Within HSEsol+SOC, SrAuAl6 (P4/mmm) is found to have a volume of 20.0 Å3/atom.

Within SevenNet-0 (machine-learned potential), Li4Mg2Sn2SeS7 (P1) is found to have a volume of 23.3 Å3/atom.

Within PET-MAD-S 1.6 (machine-learned potential), Ga2Al2As3Sb (Cmm2) is found to have a volume of 24.4 Å3/atom.

Within r2SCAN, intermetallic La2YNi (P4mm) is found to have a volume of 28.7 Å3/atom.

Within PBEsol, the barium cobalt oxide BaCoO3 (Cmcm) (remark: doubtful) is found to have a volume of 14.4 Å3/atom. Experimentally, BaCoO3 (P-6m2) has a volume of 13.11 Å³/atom (diffraction).

YSnSbO6 (P-31m) was studied in PBEsol, where its volume equals 13.2 Å3/atom.

Within PET-OMAD-S (machine-learned potential), Ir4Sb4Se3S (R3) is found to have a volume of 19.3 Å3/atom.

Ti6Mo2Al3Co (Cmmm) was studied in PET-OMat-S (machine-learned potential), where its volume equals 15.6 Å3/atom.

the barium calcium germanide BaCa3Ge2 (Pmc2_1) was studied in HSE06, where its volume equals 31.2 Å3/atom.

NbMo5CN5 (Pm) was studied in PET-MAD-S 1.6 (machine-learned potential), where its volume equals 10.3 Å3/atom.

Rb3NbSe3Te (Cmc21) was studied in r2SCAN, where its volume equals 38.4 Å3/atom.

Within r2SCAN0, Cs2PtCl2Br2 (Pmm2) is found to have a volume of 39.7 Å3/atom.

Within EAM (force field), NiAg2Cu4 (R3m) is found to have a volume of 13.6 Å3/atom.

Within HSEsol, intermetallic Hf7NbIn4 (Cm) is found to have a volume of 20.9 Å3/atom.

Zr4SO3H4Br4 (R3m) was studied in r2SCAN+D3(BJ), where its volume equals 16.3 Å3/atom.

FeB-type LaSi was studied in r2SCAN, where its volume equals 25.8 Å3/atom. Experiment gives it a volume of 25.16 Å³/atom (diffraction).

TaNO (I4_1md) was studied in HSE06, where its volume equals 13.0 Å3/atom. When TaNO (P21/c) is measured, the volume is 10.76 Å³/atom (diffraction).

intermetallic Mo4Co3 (P6/mmm) was studied in SOGGA, where its volume equals 12.8 Å3/atom.

K2PbSeTe (P2_1/m) was studied in PET-OMAD-S (machine-learned potential), where its volume equals 40.2 Å3/atom.

Within HSE06, V6AlSn (Pm-3) is found to have a volume of 14.1 Å3/atom.

Within r2SCAN, the zirconium tantalum carbide ZrTa5C6 (Cmmm) is found to have a volume of 11.4 Å3/atom.

Within r2SCAN, CuAgCdSiS2Te2 (C2) is found to have a volume of 24.9 Å3/atom.

Ti3Si5Ge (C2) was studied in r2SCAN, where its volume equals 14.3 Å3/atom.

Within PBEsol, the tantalum tin selenide TaSnSe2 (P6_3/mmc) is found to have a volume of 22.8 Å3/atom.